| formula | symmetry | case | theory | remark | refractive index | birefringence | expt. |
|---|---|---|---|---|---|---|---|
| InBr | Cmcm, orthorhombic | on the r2SCAN+rVV10 structure | HSE | on the structure from r²SCAN+rVV10, of the electrons alone, at long wavelengths | 2.67 | 0.338 | - |
| Li2SO4·H2O | P21 | - | revPBE+D3 | of the electrons alone, at long wavelengths | 1.51 | 0.0362 | refractive index 1.4876 (single crystal, at 404.7 nm, middle principal value, 298 K), size of the birefringence 0.025 (single crystal, at 532 nm) |
| Ti<sub>3</sub>Nd<sub>2</sub>BaO<sub>10</sub> | P2<sub>1</sub>/m, monoclinic | - | BLYP | of the electrons alone, at long wavelengths | 2.29 | 0.129 | - |
| NaCl-type BaS | - | on the r2SCAN+rVV10 structure | r2SCAN+rVV10 with independent particles and HSE06's gap, at 589 nm | - | 2.19 | 0.000 | refractive index 2.15 (at 589 nm) |
| rock-salt BaO | Fm-3m | on the r2SCAN structure | r2SCAN with independent particles and HSE06's gap, at long wavelengths | - | 1.92 | 0.000 | refractive index 1.98 (at 589.3 nm, 293 K) |
| 1:2 ordered perovskite Nb<sub>2</sub>MgBa<sub>3</sub>O<sub>9</sub> | - | - | BLYP | of the electrons alone, at long wavelengths | 2.17 | 0.0415 | - |
| GaSb | - | - | r2SCAN+D3 | of the electrons alone, at long wavelengths | 3.89 | 0.000 | refractive index 3.8 (at 10600 nm, 298 K) |
| NaBa4Sb3O12 | Im-3m | - | BLYP | of the electrons alone, at long wavelengths | 2.10 | 0.000 | - |
| NbYSr<sub>2</sub>O<sub>6</sub> | P2<sub>1</sub>/c, monoclinic | - | PBE0 | of the electrons alone, at long wavelengths | 1.99 | 0.00916 | - |
| ZrTe<sub>3</sub>O<sub>8</sub> | Ia-3, cubic | - | BLYP | of the electrons alone, at long wavelengths | 2.10 | 0.000 | - |
| scheelite-type MoSrO<sub>4</sub> | - | - | r2SCAN+D3 | of the electrons alone, at long wavelengths | 1.87 | 0.00265 | refractive index 1.91 (at 589 nm) |
| CoTiO3 | R-3 | - | revPBE | of the electrons alone, at long wavelengths | 3.50 | 0.921 | - |
| HfPbO<sub>3</sub> | Pbam, orthorhombic | - | r²SCAN | of the electrons alone, at long wavelengths | 2.34 | 0.0424 | - |
| cryolite (AlNa<sub>3</sub>F<sub>6</sub>) | - | - | r2SCAN+D3 | of the electrons alone, at long wavelengths | 1.36 | 0.00147 | refractive index 1.35 (at 5000 nm), size of the birefringence 0.001 (cryolite, monoclinic, at 589 nm, maximum birefringence) |
| LiMgVO4 | Cmcm | - | revPBE | of the electrons alone, at long wavelengths | 1.87 | 0.0237 | - |
| alpha-NbBiO<sub>4</sub> | - | - | revPBE+D3 | of the electrons alone, at long wavelengths | 2.46 | 0.144 | - |
| BiTeI | P3m1, trigonal | on the r2SCAN+rVV10 structure | GGA-PBEsol | on the structure from r²SCAN+rVV10, of the electrons alone, at long wavelengths | 3.45 | 0.812 | - |
| triclinic TlSbS<sub>2</sub> | - | on the r2SCAN+rVV10 structure | r2SCAN with spin-orbit coupling | by independent particles and with the shift to HSE06's gap, at long wavelengths | 3.09 | 0.509 | - |
| perovskite ScPrO<sub>3</sub> | - | - | PBE+D3 | of the electrons alone, at long wavelengths | 2.22 | 0.0589 | ScPrO3 (Pnma): refractive index 2.2 (film, ellipsometry at 400 nm) |
| Nb<sub>3</sub>LiO<sub>8</sub> | P2<sub>1</sub>/c, monoclinic | - | HSE06+D3 | of the electrons alone, at long wavelengths | 2.19 | 0.0893 | - |
| BaN<sub>6</sub> | P2<sub>1</sub>/m, monoclinic | - | r2SCANh | of the electrons alone, at long wavelengths | 1.69 | 0.304 | - |
| B1 PbSe | - | - | r2SCAN+D3 | of the electrons alone, at long wavelengths | 4.19 | 0.000 | refractive index 4.7 (at 10600 nm, 298 K) |
| thortveitite-type Mn2P2O7 | C2/m | - | RPBE | of the electrons alone, at long wavelengths | 1.83 | 0.0494 | refractive index 1.695 (at 589 nm) |
| Bi<sub>4</sub>O<sub>9</sub>B<sub>2</sub> | P2<sub>1</sub>/c, monoclinic | - | BLYP | of the electrons alone, at long wavelengths | 2.29 | 0.0697 | - |
| antifluorite Mg<sub>2</sub>Si | - | - | RPBE | of the electrons alone, at long wavelengths | 3.90 | 0.000 | refractive index 4 (at 550 nm, approximate value) |
| GaP | - | - | GGA-PBE | of the electrons alone, at long wavelengths | 3.26 | 0.000 | refractive index 3.45 (300 K) |
| Ca<sub>4</sub>GdO<sub>10</sub>B<sub>3</sub> | Cm, monoclinic | - | GGA-PBEsol | of the electrons alone, at long wavelengths, on the crystal relaxed again in that | 1.82 | 0.0339 | size of the birefringence 0.035 (single crystal, at 532 nm) |
| Mn<sub>2</sub>BiO<sub>5</sub> | Pbam, orthorhombic | on the r2SCAN+U structure | HSE | on the structure from r²SCAN+U, of the electrons alone, at long wavelengths | 2.55 | 0.287 | - |
| chalcopyrite ZnSiAs<sub>2</sub> | - | - | HSEsol | of the electrons alone, at long wavelengths | 3.21 | 0.0229 | refractive index 3.1 (experimental value quoted from a compilation) |
| anglesite (PbSO<sub>4</sub>) | Pnma, orthorhombic | - | HSE | of the electrons alone, at long wavelengths | 1.81 | 0.0223 | refractive index 1.88 (anglesite, at 589 nm, birefringent), size of the birefringence 0.017 (anglesite, at 589 nm, gamma minus alpha) |
| ZnTa2O6 | P42/mnm | - | B3LYP | of the electrons alone, at long wavelengths | 2.18 | 0.0811 | - |
| InN | - | on the r2SCAN structure | HSE | on the structure from r²SCAN, of the electrons alone, at long wavelengths | 2.70 | 0.0378 | refractive index 2.65 (at 620 nm, synchrotron normal-incidence reflectance) |